Simulation summary

the InAl3N2P2 (11-20) surface [P3m1] (8.8 Å slab) was studied in DFT-HSE06, where its computed lowest direct bandgap equals 1.159 eV.

The (100) surface of Fr2SnI4 [I4/mmm] (9.2 Å film) was studied in HISS+SOC, where its computed lowest direct bandgap equals 1.706 eV.

The (001) surface of K2NiF4-type Ca2SiO4 [I4/mmm] (11.6 Å film) was studied in HISS, where its computed lowest direct bandgap equals 5.202 eV.

Within DFT-HSE06, the (10-11) face of MgHfO3 (magnesium hafnate) [R-3] (4.4 Å slab) is found to have a computed lowest direct bandgap of 5.407 eV.

the Ag2HgSiSe4 (100) surface [I-42m] (14.6 Å slab) was studied in HISS, where its computed lowest direct bandgap equals 1.468 eV.

Within r²SCAN+rVV10, AgP2BiSe6 [R-3] is found to have a computed lowest direct bandgap of 1.674 eV. Experiment gives it a smallest direct gap of 1.67 eV (at 20 K, by thermoreflectance, on a thin flake).

the SrH4N2 (001) surface [I41/amd] (8.2 Å slab) was studied in DFT-PBEsol, where its computed lowest direct bandgap equals 2.140 eV.

the RbAgO2 (100) surface [Cmcm] (7.0 Å slab) was studied in DFT-r2SCAN, where its computed lowest direct bandgap equals 0.948 eV.

the Ga4AlN3P2 (100) surface [C2] (7.7 Å slab) was studied in DFT-HSE06 (remark: doubtful: the cells may differ in a second way, such as a distortion that only some of them made, so their differences needn't come from the stated change), where its computed lowest direct bandgap equals 1.623 eV.

Within DFT-PBEsol, the (110) surface of SnPo [F-43m] (5.1 Å film) is found to have a computed lowest direct bandgap of 1.156 eV.

the K2HgCl4 (001) surface [C2/m] (6.9 Å slab) was studied in DFT-PBEsol, where its computed lowest direct bandgap equals 3.181 eV.

Within DFT-HSE06, a (10-10) slab of Na3Sr3Sb2Bi (thickness ≈ 14 Å, indices referred to the ordered cell, Ba substituted for the outermost Sr) is found to have a computed lowest direct bandgap of 0.885 eV.

A 2D sheet of YHBrI [P-3m1] (3 monolayers) was studied in HSE06+D3, where its computed lowest direct bandgap equals 4.334 eV and its hole effective mass (harmonic mean over directions) equals 0.889 m₀.

Within DFT-HSE06, a (010) slab of BeZnS2 (t_film ≈ 7 Å, surface ∥ parent {110}_cubic, outermost S → Se) is found to have a computed lowest direct bandgap of 4.171 eV.

K2AgCoH6 [P-3m1] was studied in HLE17, where its computed lowest direct bandgap equals 2.927 eV.

Within HSE12, the (010) surface of Mg2HgS3 [Fdd2] (18.2 Å film) is found to have a computed lowest direct bandgap of 3.296 eV.